DFT results

formula	symmetry	case	observed	method	remark	result
AuCa2Co3	R-3m	biaxially strained by -1% in the (10-10) plane	-	r2SCAN meta-GGA	-	net spin moment 0.65 Bohr magnetons per atom
CdK2O4Sn	I-4	-	-	r2SCAN+D3(BJ)-ATM	-	mean atomic volume 17.7 Å³/atom
BeCuGaS3	Cm	-	-	SevenNet-0+D3(BJ) (machine-learned potential)	-	mean atomic volume 16.8 Å³/atom
CoGe4Mn2RuY2	C222	-	-	DFT (PBEsol)	-	bulk modulus B 133 GPa
NaYS2	R-3m	-	highest zone-centre phonon = 279 cm⁻¹ (powder, Raman)	DFT (PBEsol)	without LO-TO splitting	top zone-centre optical mode 272 cm-1
Ga2MgSc3	P4/mmm	-	-	r2SCAN+D3(BJ)	-	DOS within ~0.2 eV of E_F 0.568 states/eV per atom
BrI3Rb2Sn	Immm	constrained to the Cs2SnBrI3 lattice	-	HLE16	-	computed direct gap E_g,dir 1.674 eV
C3GeSi5Sn3	Cm	-	-	HSE06 hybrid DFT	doubtful: the gap is so narrow that the bands may be inverted	average electron effective mass 0.12 m_e
TiZrSn2Bi2	P4mm	-	-	PBEsol+DMFT	-	maximum dynamically screened moment of a d shell in the paramagnetic state 0.158 Bohr magnetons; maximum equal-time d-shell moment 1.682 Bohr magnetons; quasiparticle mass renormalisation 1.090
AlN5Sc2Y2	R3m	+1% axial strain in the [1-100] direction	-	PET-OMAD-S+D3(BJ) (machine-learned potential)	-	energy difference ΔE with respect to the unstrained lattice 1.089 meV atom⁻¹; tension-positive uniaxial stress 3.028 GPa
AlMo4NbPt2	P-4m2	-	-	SOGGA11	-	DOS within ~0.2 eV of E_F 0.802 states/eV per atom
BaS3Sn	R-3c	-	-	revTPSS	-	mean atomic volume 25.4 Å³/atom
Ni3W	Pm-3m	-	-	EAM (force field)	-	frequency of the lowest Γ-point optical mode (negative values denote imaginary frequencies) 170.2 cm-1
ScCl3 (scandium chloride)	Pm-3m	-	-	EV93	-	computed direct gap E_g,dir 3.492 eV
Mg4O3Se	Pm-3m	-	-	HSE06 hybrid DFT	-	computed VBM–CBM gap 4.67 eV
CoPdNi2	R3m	+1.2% biaxial strain in the (0001) plane	-	DFT (PBEsol)	-	frequency of the lowest Γ-point optical mode (negative values denote imaginary frequencies) 82.30 cm-1
GaPSc2	Cmcm	-	-	PET-OMat-S (machine-learned potential)	-	enthalpy of formation -1.04 eV/atom
PtTi2V2	I4/mmm	-	-	LAK	-	enthalpy of formation -0.48 eV/atom
Ba4CoCuAg2N2	I4/mmm	-	-	DFT (PBEsol)	-	frequency of the lowest Γ-point optical mode (negative values denote imaginary frequencies) -29.70 cm-1
AgAsCu2O4	I-42m	-	-	TASK	-	DOS within ~0.2 eV of E_F 0.622 states/eV per atom
InN4Sc3	Cmmm	-	-	SevenNet-l3i5 (machine-learned potential)	-	mean atomic volume 12.0 Å³/atom
Ac4SSe3Te2	Cm	+1% axial strain in the [010] direction	-	DFT (PBEsol)	-	mean atomic volume 33.9 Å³/atom
VW3	Immm	constrained to the TaW3 lattice	-	HSE06 hybrid DFT	-	computed VBM–CBM gap 0.00 eV
3R β-CCuNS	R3m	+1% axial strain in the [11-20] direction	unstrained CCuNS (beta, hexagonal (rhombohedral), R3m): band gap = 3.6 eV (powder, UV-visible absorption)	PBEsol0	-	computed VBM–CBM gap 4.08 eV
WNb2C3	Amm2	-	-	DFT (PBEsol)	-	computed VBM–CBM gap 0.00 eV
Cd3STe2	Imm2	-1% biaxial strain in the (001) plane	-	r2SCAN meta-GGA	-	mean atomic volume 31.4 Å³/atom
CuAl	P4mm	-	-	r2SCAN meta-GGA	-	DOS within ~0.2 eV of E_F 0.289 states/eV per atom
CrZr4	R-3m	-	-	r2SCAN meta-GGA	-	computed VBM–CBM gap 0.00 eV
Pb3Se3SnTe	R3m	-	-	r2SCAN meta-GGA	-	enthalpy of formation -0.56 eV/atom
AuGaN2Zr4	P-6m2	-	-	DFT-LDA	doubtful: it includes the strain energy of another functional's geometry	enthalpy of formation -1.36 eV/atom
CaAg2Sn3	P6/mmm	on the lattice of BaAg2Sn3	-	HSEsol	-	DOS within ~0.2 eV of E_F 0.262 states/eV per atom
BaCa3Pd	I4mm	-	-	HSE06 hybrid DFT	-	computed VBM–CBM gap 0.00 eV